| crystal | symmetry | case | theory | result | expt. |
|---|---|---|---|---|---|
| YTcSi | No. 129 | - | GGA-PBEsol | density 6.14 g/cm3; density of states at the Fermi level 0.73 per eV per atom | - |
| YB3O6 | C2/c | - | r²SCAN+rVV10 | formation energy from the elements -3.01 eV atom⁻¹ | - |
| LuAl₂B₆ | No. 191 | - | GGA-PBEsol | magnetic moment per atom 0.00 μB per atom | - |
| hydrophilite (calcium chloride) | - | - | r²SCAN | density 2.19 g/cm3; decomposition energy ΔEd (compound minus competing phases) -252 meV per atom; energy of cohesion 4.30 eV atom⁻¹ | density 2.15 g/cm³ (given as specific gravity), cohesive energy 1217.4 kJ/mol, or 4.2058 eV per atom (298.15 K, enthalpy of atomisation at 298 K) |
| CaSc2O4 | Pnma | - | r²SCAN | optical dielectric constant calculated with r2SCAN 4.22 | - |
| Li2Mg2In | R3m | - | GGA-PBEsol | density 2.95 g/cm3; density of states at the Fermi level 0.28 per eV per atom | - |
| CaBe2As2 | P-3m1 | - | HSE06+D3 | electronic dielectric constant 8.95; lowest optical phonon frequency at Γ 92 1/cm; frequency of the highest optical mode at the Γ point (LO–TO splitting included) 527 1/cm | - |
| LiP₅ | No. 36 | - | r²SCAN | magnetic moment per atom 0.00 μB per atom | - |
| thallium metavanadate | No. 57 | - | r²SCAN | calculated energy gap 3.11 eV | - |
| K₂UTiO₆ | No. 225 | - | HSE | calculated energy gap 3.54 eV | - |
| C15 LaIr₂ | - | - | phonons alone in r²SCAN, at 300 K | mean free path of conduction electrons at 300 K with the r2SCAN meta-GGA 6.4 nm | - |
| 3R beta-indium(III) selenide | - | - | rev-vdW-DF2 | mean atomic volume 25.5 Å^3/atom | volume 27.85 Å³/atom (diffraction) |
| LaCuPb | No. 186 | - | r²SCAN | mean atomic volume 25.5 Å^3/atom | - |
| YFeIr | No. 74 | - | r²SCAN | formation energy from the elements -0.59 eV atom⁻¹ | - |
| calcium metagermanate perovskite | No. 62 | - | r²SCAN, averaged at 300 K | average effective mass of holes 2.04 m₀ | - |
| MgSn(BO3)2 | R-3 | - | r²SCAN+rVV10 | density 4.56 g/cm3; decomposition energy ΔEd (compound minus competing phases) -30 meV per atom; energy of cohesion 6.07 eV atom⁻¹ | - |
| rocksalt zirconium carbide | - | - | GGA-PBEsol | phonon-limited electrical resistivity at 300 K in the lowest-resistivity direction 16.07 μΩ·cm; electrical resistivity anisotropy ratio (max/min) 1.00; phonon contribution to the electrical resistivity at 77 K (Ziman formula) 0.79 μΩ·cm; phonon-limited temperature coefficient of resistivity α (300 K) 0.52 % per K; Drude relaxation time at 300 K 29.6 fs; PBEsol plasma energy 3.21 eV | - |
| BaAl3Ge | I4mm | wavelength: 200, thickness: 10 | r²SCAN, for the best-conducting or the mean polarisation | lowest plasmon resonance energy (max-conductivity or avg. polarization) 12.44 eV | - |
| α-germanium telluride | No. 160 | - | r²SCAN+rVV10 | calculated Kane energy at the minimum direct band gap 4.38 eV | - |
| CoSCl₆ | No. 148 | - | r²SCAN | calculated energy gap 1.31 eV | - |
| CaCuAs | No. 194 | - | r²SCAN+rVV10 | density 5.05 g/cm3; decomposition energy ΔEd (compound minus competing phases) -86 meV per atom; energy of cohesion 4.08 eV atom⁻¹ | - |
| ThMn₂B₆ | No. 71 | - | PBEsol, Reuss's bound at 300 K | Reuss lower bound on the bulk modulus at T = 300 K from GGA-PBEsol 244.3 GPa | - |
| Ni3Al2Si4 | P-3m1 | - | r²SCAN | magnetic moment per atom 0.00 μB per atom | - |
| beta-Ga2Se3 | Cc | - | r²SCAN | r2SCAN starting-point direct band gap 1.61 eV | band gap 1.98 eV (β, 300 K, electrical) |
| LaPdAs | P63/mmc | - | r²SCAN | magnetic moment per atom 0.00 μB per atom | - |
| W₃NiP₄ | No. 160 | non-spin-polarized | r²SCAN | mean atomic volume 14.1 Å^3/atom | - |
| LiZn₃ | No. 194 | - | r²SCAN | magnetic moment per atom 0.00 μB per atom | - |
| Cu₂PdWTe₄ | No. 111 | temperature: 300, bands: hse06, carriers: electrons, doping: 19 | strained cells' stresses (r²SCAN) | longitudinal modulus M passed to AMSET 67 GPa | - |
| α-Na3PO4 | P-421c | - | r²SCAN | mean atomic volume 12.7 Å^3/atom | - |
| potassium tetrachloroplatinate | No. 123 | - | r²SCAN | electronic dielectric constant 2.66; lowest optical phonon frequency at Γ 81 1/cm; frequency of the highest optical mode at the Γ point (LO–TO splitting included) 328 1/cm | - |
| tetrathallium mercury hexaiodide | No. 128 | - | r²SCAN+rVV10 | maximum Brillouin figure of merit n⁷p²/(ρv) 2901.3 10⁻⁹ m² s/kg; mean refractive index change per unit pressure 98.83 10⁻³ per GPa; stress-optical constant C_max 75.4 per TPa; largest longitudinal-mode acousto-optic figure of merit 479.06 10⁻¹⁵ s³/kg | - |
| TlAgTa₂O₆ | No. 44 | - | r²SCAN | magnetic moment per atom 0.00 μB per atom | - |